| Formula | Symmetry | System | Functional | Result | measured |
|---|---|---|---|---|---|
| ZrTiSi2O8 | Pm | N substituting for O (site 5 of 6), 6.25% N | DFT-PBEsol | a-axis lattice constant 5.239 Å; cell parameter along the b axis 5.779 Å; lattice parameter c 7.708 Å; avg. dopant–NN distance (2 neighbors) 1.704 Å; lattice volume change on a per-atom basis 3.206 % | - |
| cubic cadmium(II) oxide | Fm-3m, no. 225 | N atom occupying an O lattice site, 1 in 16 | DFT-PBE | a-axis lattice constant 4.784 Å; avg. dopant–NN distance (6 neighbors) 2.375 Å; lattice volume change on a per-atom basis 0.048 % | - |
| β-ruthenium tetraphosphide | P-1, no. 2 | - | DFT-PBE | a-axis lattice constant 4.743 Å; cell parameter along the b axis 7.198 Å; lattice parameter c 7.578 Å; density 4.739 g cm⁻³; average nearest-neighbour interatomic distance 2.225 Å; minimum interatomic distance 2.174 Å | a = 4.713 Å (diffraction, on the paper's own axes), density 4.84 g/cm³ (h (triclinic), 298 K, X-ray density) |
| TiSnS4 | P2/m | - | PBE+D3(BJ) | a-axis lattice constant 5.577 Å; cell parameter along the b axis 3.522 Å; lattice parameter c 6.242 Å; density 3.994 g cm⁻³; average nearest-neighbour interatomic distance 2.466 Å; lattice angle β of the conventional cell 91.19 degrees | - |
| trigonal CN2Ti2Zr | P3m1, no. 156 | B atom occupying a N lattice site (next to 6 Ti), 25% B | DFT-r2SCAN | a-axis lattice constant 3.147 Å; lattice parameter c 7.695 Å; avg. dopant–NN distance (6 neighbors) 2.241 Å; lattice volume change on a per-atom basis 3.221 % | - |
| orthorhombic stannous oxide | Pmmn, no. 59 | Ga atom occupying a Sn lattice site, under -1.6% of biaxial strain in the (100) plane, 12.5% Ga | rev-vdW-DF2 | a-axis lattice constant 3.777 Å; cell parameter along the b axis 3.808 Å; lattice parameter c 4.672 Å; avg. dopant–NN distance (4 neighbors) 2.110 Å; lattice volume change on a per-atom basis -3.127 % | - |
| orthorhombic CN3Zr4 | Cmmm, no. 65 | O atom occupying a N lattice site (site 2 of 2), 1 in 12 | DFT-PBE | a-axis lattice constant 6.547 Å; cell parameter along the b axis 9.258 Å; lattice parameter c 3.267 Å; avg. dopant–NN distance (6 neighbors) 2.384 Å; lattice volume change on a per-atom basis 0.145 % | - |
| monoclinic PdPtSi2 | P21/m, no. 11 | under -3% of biaxial strain in the (010) plane (on the ordered crystal's own axes) | DFT-PBEsol | a-axis lattice constant 5.376 Å; cell parameter along the b axis 3.686 Å; lattice parameter c 5.799 Å | - |